First-principles data

PET-OMAD-S (machine-learned potential) predicts that Au3AlO6 (#12) (+1% uniaxial strain along [010]) has a volume of 12 Å3/atom.
PBEsol predicts that Zn2Cd3Te5 (#8) has a volume of 31 Å3/atom.
r2SCAN gives MnGe3SSe3 (#8) (remark: not the ground state) a volume of 22 Å3/atom.
PBEsol predicts that FeCrNa6Si2C2O14 (#6) (remark: not the ground state) has a volume of 12 Å3/atom.
rev-vdW-DF2 predicts that HgBr2 (#36) (at 1.5 GPa) has a volume of 29 Å3/atom. As measured, HgBr2 (Cmc21) at ambient pressure has a volume of 32.73 Å³/atom (diffraction).
r2SCAN gives TlAlF6 (R-3) a volume of 13 Å3/atom.
HSE06 predicts that Ti2Ni2SiGe (P21/m) (at 12 GPa) has a volume of 12 Å3/atom.
AM05 gives AsSe2 (P-3m1) a volume of 21 Å3/atom.
HSE06 predicts that BaPdSn2 (Cmcm) has a volume of 28 Å3/atom.
HSE06 predicts that Ca2Sr2Sb2Se (#139) (at 1 GPa) has a volume of 34 Å3/atom.
MACE-MPA-0 (machine-learned potential) predicts that Au2Mn (I4/mmm) has a volume of 17 Å3/atom.
rev-vdW-DF2 gives Ru3Se4 (#166) a volume of 19 Å3/atom.